First-principles data

## V$_3$CoB$_2$ (space group Amm2)
DFT (r2SCAN) results
largest local moment: 1.70 Bohr magnetons
saturation magnetization: 0.02 T
magnitude of the spin polarisation of the Fermi-level density of states: 20 %
ferromagnetic stabilization energy relative to the lowest competing magnetic order: -18 meV per magnetic atom

## Ti$_8$Ni$_9$Si$_2$ (space group P$\bar{6}$m2)
DFT (r2SCAN) results
largest local moment: 0.65 Bohr magnetons
saturation magnetization: 0.00 T
magnitude of the spin polarisation of the Fermi-level density of states: 0.0 %
ferromagnetic stabilization energy relative to the lowest competing magnetic order: -10 meV per magnetic atom

## TlCrS$_2$ (space group R$\bar{3}$m)
DFT (r2SCAN) results
remark: the magnetic order is undecided
largest local moment: 2.83 Bohr magnetons
saturation magnetization: 0.42 T
ferromagnetic stabilization energy relative to the lowest competing magnetic order: 2 meV per magnetic atom
measured: TlCrS2 (phase not stated): saturation moment per atom = 0.497 μB (powder, 3 K)

## NiCoFe$_4$O$_8$ (space group C2/m)
r2SCAN+U results
largest local moment: 3.96 Bohr magnetons
saturation magnetization: 0.40 T
ferromagnetic stabilization energy relative to the lowest competing magnetic order: -207 meV per magnetic atom
measured: Co0.5Ni0.5Fe2O4 (cubic spinel, Fd-3m): saturation moment per atom = 0.3471 μB (nanostructure, 10 K, vibrating sample magnetometry)

## AgF$_3$ (space group R$\bar{3}$c)
DFT (r2SCAN) results
largest local moment: 0.61 Bohr magnetons
saturation magnetization: 0.00 T
ferromagnetic stabilization energy relative to the lowest competing magnetic order: -37.7 meV per magnetic atom

## Lu$_2$Fe$_{17}$ (space group R$\bar{3}$m)
DFT (r2SCAN) results
largest local moment: 2.89 Bohr magnetons
saturation magnetization: 1.96 T
magnitude of the spin polarisation of the Fermi-level density of states: 44 %
ferromagnetic stabilization energy relative to the lowest competing magnetic order: 150 meV per magnetic atom
measured: Lu2Fe17 (Th2Ni17 type, P63/mmc): saturation magnetisation = 1.6 T (4.2 K)

## MnFeSe$_2$ (space group P$\bar{4}$m2)
DFT (r2SCAN) results
largest local moment: 3.98 Bohr magnetons
saturation magnetization: 0.00 T

## CeMg$_8$Zn (space group Cm)
DFT (r2SCAN) results
remark: the magnetic order is undecided
largest local moment: 0.79 Bohr magnetons
saturation magnetization: 0.00 T
magnitude of the spin polarisation of the Fermi-level density of states: 0.0 %
ferromagnetic stabilization energy relative to the lowest competing magnetic order: -1 meV per magnetic atom